X2-yttrium monosilicate | B3LYP | lattice constant a 14.482 Å | unit cell dimension b 6.823 Å | c 10.559 Å | β 122.00 deg [lab value: a = 14.406, b = 6.728, c = 10.421 Å (diffraction, on the paper's own axes)]
α-manganese(II) molybdate | HSEsol | computed direct gap E_g^dir 3.54 eV
HoCoO3 (Pnma) | MS2 | volume per atom 10.1 A^3/atom [lab value: volume = 10.27 Å³/atom (diffraction)]
Fe3Al2Si3O12 (Ia-3d) | r2SCAN+rVV10 | magnetization M 0.20 μB/atom